Calculated properties

ZnMg2O3 (I4/mmm), lithium substitutional on magnesium, 25% Li doping, +1.6% biaxial strain in the (001) plane | GGA-PBEsol | theoretical widest gap in the density of states around E_F 2.911 eV | theoretical ε(lowest unoccupied) − ε(highest occupied) 0.000 eV
Al2GaInSb4 (P1) | GGA-PBEsol | theoretical widest gap in the density of states around E_F 0.244 eV
In2Ga2Se3Te, As substituting for Se (site 3 of 3) in a sheet, 8.33% As | HSE06+D3(BJ) | theoretical widest gap in the density of states around E_F 1.617 eV | theoretical ε(lowest unoccupied) − ε(highest occupied) 0.315 eV | total spin magnetic moment of the cell 1 μ_B | highest spin moment of any atom 0.151 μ_B
4H-SiC (P63mc), N substituting for C (site 2 of 2), 1 in 16 | HSE | theoretical widest gap in the density of states around E_F 2.241 eV | theoretical ε(lowest unoccupied) − ε(highest occupied) 0.000 eV; vs measured: undoped SiC (4H, P63mc): band gap = 3.27 eV
InAlO3 (R32) | r²SCAN | theoretical widest gap in the density of states around E_F 3.215 eV | theoretical ε(lowest unoccupied) − ε(highest occupied) 3.215 eV
GeBi4Te7 (P-3m1), neutral vacant bismuth site (site 2 of 2), 36-site supercell | HSE (remark: doubtful: the moment doesn't fit the electron count, so bands are partly filled on this k-mesh) | theoretical widest gap in the density of states around E_F 0.615 eV | theoretical ε(lowest unoccupied) − ε(highest occupied) 0.000 eV | total spin magnetic moment of the cell 2 μ_B | highest spin moment of any atom 0.318 μ_B; vs measured: undoped GeBi4Te7 (P-3m1): band gap = 0.22 eV (0 K)
Ag3AsS3 (R3c), Pb substituting for As, 1 in 4 | GGA-PBE | theoretical widest gap in the density of states around E_F 0.860 eV | theoretical ε(lowest unoccupied) − ε(highest occupied) 0.000 eV; vs measured: undoped Ag3AsS3 (R3c): band gap = 2.0 eV (approximate)
wurtzite LiI | PBE0 | theoretical widest gap in the density of states around E_F 6.215 eV | theoretical ε(lowest unoccupied) − ε(highest occupied) 6.215 eV; vs measured: LiI (P63mc): optical gap = 6.12 eV (film, exciton spectrum)
MgZnO2 (Amm2), Ga substituting for Zn (site 3 of 3), 1 in 6 | GGA-PBEsol | theoretical widest gap in the density of states around E_F 1.320 eV | theoretical ε(lowest unoccupied) − ε(highest occupied) 0.000 eV; vs measured: Mg0.5Zn0.5O (alloy): band gap = 4.5 eV (film, metastable solid solution)
Hf2GeSiO8 (I-4), neutral antisite silicon on the hafnium sublattice (site 2 of 2), 24-site supercell | HSE06@PBE | theoretical widest gap in the density of states around E_F 4.508 eV | theoretical ε(lowest unoccupied) − ε(highest occupied) 4.508 eV
Ga2AlAs3 (P1) | DFT-LDA | theoretical widest gap in the density of states around E_F 0.301 eV | theoretical ε(lowest unoccupied) − ε(highest occupied) 0.301 eV
GaAl3O6 (R3), neutral Al-on-Ga antisite, 40-atom cell | r²SCAN | theoretical widest gap in the density of states around E_F 5.829 eV | theoretical ε(lowest unoccupied) − ε(highest occupied) 5.829 eV; vs measured: GaAl3O6 (alloy, R-3c): band gap = 7.88 eV (film, XPS energy-loss onset)